According to HSE03, TiZrBa2O6 in P4/mmm, #123 has a computed lowest direct bandgap of 3.440 eV. According to HSE06@PBE, MoW2O9 in Cmmm, #65 (+0.75% [001]/[010] shear strain) has a computed lowest direct bandgap of 2.604 eV. At the GW (G0W0 from PBE) level, CuPt-type GaInP2 shows a computed lowest direct bandgap of 1.463 eV. Measurements on it find a band gap of 1.8 eV (CuPt-ordered, 298 K, spontaneously ordered sample, approximate value). At the HSE06@PBE level, CdCaF4 in R-3m, #166 (+1.5% (10-10) biaxial strain) shows a computed lowest direct bandgap of 6.495 eV. According to GW (G0W0 from PBE), In2Ga2SSe3 in P3m1 (+2% biaxial strain in the (0001) plane) (remark: doubtful: the step to a band edge, which was taken from another method's bands, may not hold here) has a computed lowest direct bandgap of 0.306 eV. According to rVV10, AlBN2 in P-6m2, #187 has a computed lowest direct bandgap of 2.358 eV. At the PW91 level, Sn3GeO8 in C2/m, #12 shows a computed lowest direct bandgap of 0.482 eV. At the optB88-vdW level, orthorhombic silicon diselenide shows a computed lowest direct bandgap of 1.798 eV. At the PBE0@PBE level, AlGaB2N4 in Cm, #8 (ε = +3% along [001], all other strain components zero) shows a computed lowest direct bandgap of 5.732 eV. According to rVV10, BN in Fmm2 (-2.4% uniaxial strain along [100]) has a computed lowest direct bandgap of 4.563 eV. Measurements on BN (hexagonal (layered), P63/mmc) find a smallest direct gap of 6.42 eV (film, 300 K, photocurrent excitation spectroscopy). At the HSEsol level, wurtzite aluminum nitride shows a computed lowest direct bandgap of 5.508 eV. As measured, it has a band gap of 6.2 eV (2H, direct). At the PBE+D3(BJ) level, bismuth selenoiodide in Pnma, #62 (uniaxial strain ε = +0.8% along [010]) shows a computed lowest direct bandgap of 1.458 eV. Measurements on BiSeI (Pnma) find a smallest direct gap of 1.39 eV (film, room-temperature photoluminescence peak). According to GFN1-xTB (tight binding), 39R-silicon carbide has a computed lowest direct bandgap of 2.916 eV. In experiments on SiC (3C, F-43m), the smallest direct gap is 6.0 eV (298 K). According to LDA, beta-quartz silica has a computed lowest direct bandgap of 7.096 eV. As measured, SiO2 (P42/mnm) has an optical gap of 8.75 eV (single crystal, 290 K, optical absorption threshold). At the r²SCAN level, PbB2GeO6 in R-3, #148 shows a computed lowest direct bandgap of 4.904 eV. At the LDA level, AlGa2In2N5 in R3m, #160 (uniaxial strain ε = +2% along [11-20]) shows a computed lowest direct bandgap of 1.260 eV.